{"formula": "Ca3Bi2Sb", "sg": "P6_3/mcm", "case": "(10-10)-oriented surface, film thickness 14.3 Å", "xc": "MACE-MPA-0 (machine-learned potential)", "surface energy σ [J/m²]": 0.57}
{"formula": "InSbGeTe4", "sg": "R3m", "case": "nanosheet, 2-layer slab", "xc": "r2SCAN+rVV10", "average nearest-neighbor distance [Å]": 2.947, "separation of the outermost nuclei along the surface normal [Å]": 24.23, "average layer spacing d_avg [Å]": 13.68}
{"formula": "LaGa3", "sg": "C2/m", "case": "(100) surface, 10.9 Å film", "xc": "r2SCAN+SOC", "DOS near EF (about ±0.2 eV) [states/eV per atom]": 0.337}
{"formula": "Nb2Ti3C5", "sg": "C2/m", "case": "(1 0 0)-oriented surface, film thickness 13.3 Å", "xc": "DFT-HSE06", "remark": "doubtful: it includes the strain energy of another functional's geometry", "surface energy σ [J/m²]": 3.97}
{"formula": "BaB2HfO6", "sg": "R-3", "case": "Ti substituting for Hf, 1 in 4", "xc": "DFT-PBEsol", "calculated widest gap in the density of states around EF [eV]": 3.069, "calculated energy of the lowest unoccupied state relative to the highest occupied state [eV]": 3.069}
{"formula": "NbRh2Al", "sg": "P4/mmm", "case": "(1 1 0)-oriented surface, film thickness 4.1 Å", "xc": "DFT-r2SCAN", "DOS near EF (about ±0.2 eV) [states/eV per atom]": 0.928}
{"formula": "SiS2", "sg": "P2_1/c", "xc": "DFT (LDA)", "volume per atom [Å3/atom]": 21.3, "observed": "SiS2 (I-42d): volume 21.34 Å³/atom (diffraction)"}
{"formula": "CoPd2", "sg": "C2/m", "case": "(0 0 1)-oriented surface, film thickness 11.9 Å", "xc": "HISS", "remark": "doubtful: it includes the strain energy of another functional's geometry", "surface energy σ [J/m²]": 1.02}
{"formula": "YAu8Al4", "sg": "C2/m", "xc": "r2SCAN+SOC", "DOS near EF (about ±0.4 eV) [states/eV per atom]": 0.321}
{"formula": "BaAlSnH", "sg": "P3m1", "case": "(11-20)-oriented surface, film thickness 9.1 Å", "xc": "r2SCAN+rVV10", "remark": "doubtful: it includes the strain energy of another functional's geometry", "surface energy σ [J/m²]": 0.91}
{"formula": "La2FeMoCu2Al10", "sg": "C2", "xc": "DFT-r2SCAN", "remark": "doubtful: it includes the strain energy of another functional's geometry", "ΔHf [eV/atom]": -0.30}
{"formula": "Mn3CoSi4", "sg": "R3", "case": "substitutional Fe on the Co site, substitution level 1/4", "xc": "DFT-r2SCAN", "lattice parameter along the a axis [Å]": 6.399, "lattice parameter c [Å]": 7.795, "mean distance between the dopant and its 13 nearest neighbours [Å]": 2.592, "ΔV_atom/V_atom [%]": 0.182}
{"formula": "β-cristobalite-type GeO2", "sg": "I-42d", "xc": "GLLB-SC", "calculated Eg^dir [eV]": 7.147, "observed": "GeO2 (rutile, P42/mnm): band gap 4.68 eV"}
{"formula": "Ag2RhBr6", "sg": "P-31m", "case": "sheet, 2 layers", "xc": "rVV10", "energy of cleavage [J/m²]": 0.30}
{"formula": "Ba2Pd4AuSn3", "sg": "C222", "case": "substitutional Ga on the Sn site (5-fold site), substitution level 1/9", "xc": "DFT-PBEsol", "lattice parameter along the a axis [Å]": 6.620, "unit-cell parameter b [Å]": 6.574, "lattice parameter c [Å]": 10.58, "mean distance between the dopant and its 5 nearest neighbours [Å]": 2.512, "ΔV_atom/V_atom [%]": -1.150}
{"formula": "Ta2Ge", "sg": "I4/mcm", "case": "(1 0 1)-oriented surface, film thickness 6.0 Å", "xc": "HISS", "electron work function [eV]": 4.00}
{"formula": "Cs2Li3I5", "sg": "C2/m", "xc": "HSE03+SOC", "calculated bandgap [eV]": 4.36}
{"formula": "Cr3N2", "case": "(0001) slab, ca. 7 Å thick", "xc": "HSE03", "DOS near EF (about ±0.2 eV) [states/eV per atom]": 0.656}
{"formula": "Cu4Hg2Si2S4Te3Se", "sg": "P1", "xc": "DFT-r2SCAN", "mh* (harmonic average over directions) [m_e]": 0.213, "alloy formation enthalpy from the C2 parent compounds Cu2HgSiS2Se2 and Cu2HgSiS2Te2 [meV per atom]": 5.609}
{"formula": "Ca2IrZn6", "sg": "P-3m1", "case": "(0001)-oriented surface, film thickness 17.9 Å", "xc": "vdW-DF-C09", "calculated bandgap [eV]": 0.00}
{"formula": "NaBa3RuO6", "sg": "R-3c", "case": "substitutional Fe on the Ru site, substitution level 1/4", "xc": "DFT-r2SCAN", "remark": "not the ground state", "cell spin magnetic moment [μB]": 12}
{"formula": "Ti2Pd2InGa", "sg": "P-6m2", "xc": "DFT-r2SCAN", "lattice parameter along the a axis [Å]": 4.526, "lattice parameter c [Å]": 5.488}
{"formula": "Ba2MgO3", "sg": "C2/c", "case": "(0 0 1)-oriented surface, film thickness 12.5 Å", "xc": "DFT-HSE06", "EA [eV]": 1.12}
{"formula": "NaFeH3", "sg": "P6_3/mmc", "case": "(11-20)-oriented surface, film thickness 10.0 Å", "xc": "DFT-PBEsol", "electron work function [eV]": 3.32}
{"formula": "Y3MnAl3Ge2", "sg": "P-62m", "case": "(10-10)-oriented surface, film thickness 17.9 Å", "xc": "DFT-r2SCAN", "remark": "not the ground state", "calculated bandgap [eV]": 0.00}
{"formula": "Hf3Pt2NiAl3", "sg": "P-62m", "case": "(10-10)-oriented surface, film thickness 18.3 Å", "xc": "DFT-HSE06", "electron work function [eV]": 4.10}
{"formula": "PbTiO3", "sg": "P2_1/m", "xc": "DFT-r2SCAN", "conduction-band effective mass [m_e]": 0.86}
{"formula": "La2Ag4ZnAl3", "sg": "C222", "case": "substitutional Si on the Al site (4-fold site), substitution level 1/9", "xc": "optPBE-vdW", "DOS near EF (about ±0.4 eV) [states/eV per atom]": 0.640}
{"formula": "BaYMnS4", "sg": "P2_1/m", "case": "neutral antisite Mn on the Y sublattice, 28-atom simulation cell", "xc": "BEEF-vdW", "DOS near EF (about ±0.4 eV) [states/eV per atom]": 0.296, "degree of spin polarisation around EF [%]": 97.82, "cell spin magnetic moment [μB]": 20, "largest local magnetic moment (spin contribution) [μB]": 4.161}
{"formula": "Ba3Au3Ag2", "sg": "Cmcm", "case": "(1 1 0)-oriented surface, film thickness 8.8 Å", "xc": "DFT-HSE06", "electron work function [eV]": 2.38}
{"formula": "Ni2Mo3O8", "sg": "P6_3mc", "case": "substitutional Sb on the Ni site (6-fold site), substitution level 1/4", "xc": "TASK", "remark": "doubtful: the cells may differ in a second way, such as a distortion that only some of them made, so their differences needn't come from the stated change", "largest local magnetic moment (spin contribution) [μB]": 1.662}
{"formula": "V7CrC4O4", "sg": "Cm", "xc": "DFT-PBEsol", "calculated bandgap [eV]": 0.00}